In experiments on NSe (monoclinic, C2/c), the density is 4.2 g/cm³. Calculations on NSe (P2_1/c, No. 14) with rev-vdW-DF2 yield a density of 4.322 g/cc, an average nearest-neighbor distance ⟨dNN⟩ of 1.829 Å, a lattice constant a of 4.427 Å, a unit-cell edge length b of 4.760 Å, a unit-cell parameter c of 7.173 Å and a β angle of the conventional unit cell of 109.0 °.
With r2SCAN, we obtain for ScBiS3 (P-1, No. 2) (ordered, space group P-1, 58% unlike pairs) a density of 4.635 g/cc, an average nearest-neighbor distance ⟨dNN⟩ of 2.583 Å, a lattice constant a of 7.693 Å, a unit-cell edge length b of 7.861 Å and a unit-cell parameter c of 10.35 Å.
Calculations on ordered BiSbSe1.5Te1.5 (R3m, No. 160) (ordered, space group R3m, 20% unlike pairs) with r2SCAN+D3(BJ) yield a density of 6.912 g/cc and an average nearest-neighbor distance ⟨dNN⟩ of 2.957 Å.
Experiment gives NbNi2Sn (Fm-3m) a density of 9.34 g/cm³ (AlCu2Mn type, powder, X-ray density) and a = 6.157 Å (experimental value quoted from Waki et al.). Calculations on NbNi2Sn (Fm-3m) with r2SCAN yield a density of 9.399 g/cc, an average nearest-neighbor distance ⟨dNN⟩ of 2.663 Å, a lattice constant a of 6.149 Å and an avg. NN distance at the Nb site (8 neighbors) of 2.663 Å.
With PBEsol, we obtain for RbKTe5 (Cm, No. 8) a density of 4.935 g/cc, an average nearest-neighbor distance ⟨dNN⟩ of 3.107 Å, a lattice constant a of 11.14 Å, a unit-cell edge length b of 8.992 Å, a unit-cell parameter c of 5.807 Å and a β angle of the conventional unit cell of 118.1 °.
With PBEsol, we obtain for Ta3Hg (Pm-3n, No. 223) a density of 17.16 g/cc, an average nearest-neighbor distance ⟨dNN⟩ of 2.697 Å, a lattice constant a of 5.240 Å and an avg. NN distance at the Hg site (12 neighbors) of 2.929 Å.
In experiments on Cu2ZnGeTe4 (stannite, I-42m), the density is 6.067 g/cm³ (300 K, X-ray). Calculations on Cu2ZnGeTe4 (C2, No. 5) with r2SCAN yield a density of 5.920 g/cc and an average nearest-neighbor distance ⟨dNN⟩ of 2.579 Å.
With r2SCAN, we obtain for MnPd8 (I4/mmm, No. 139) a density of 11.22 g/cc, an average nearest-neighbor distance ⟨dNN⟩ of 2.741 Å, a lattice constant a of 8.298 Å, a unit-cell parameter c of 3.897 Å and an avg. NN distance at the Mn site (12 neighbors) of 2.745 Å.
Calculations on AlGa3N2As2 (R3m) with r2SCAN yield a density of 5.152 g/cc, an average nearest-neighbor distance ⟨dNN⟩ of 2.076 Å, a lattice constant a of 3.593 Å, a unit-cell parameter c of 35.80 Å and an avg. NN distance at the N site (4 neighbors) of 2.087 Å.
With PBEsol, we obtain for Au3NO3Se (R3c, No. 161) a density of 9.803 g/cc, an average nearest-neighbor distance ⟨dNN⟩ of 1.841 Å and a unit-cell parameter c of 12.46 Å.
Calculations on ordered Mg0.5Zn1.5MnSSe2 (Cm, No. 8) with r2SCAN yield a density of 4.259 g/cc, an average nearest-neighbor distance ⟨dNN⟩ of 2.425 Å, a lattice constant a of 20.97 Å, a unit-cell edge length b of 4.014 Å, a unit-cell parameter c of 6.580 Å and a β angle of the conventional unit cell of 90.16 °.
With PBEsol, we obtain for PdCoNi2B4 (Pm, No. 6) a density of 8.057 g/cc, an average nearest-neighbor distance ⟨dNN⟩ of 1.954 Å, a lattice constant a of 3.971 Å, a unit-cell edge length b of 3.001 Å, a unit-cell parameter c of 5.639 Å and a β angle of the conventional unit cell of 91.09 °.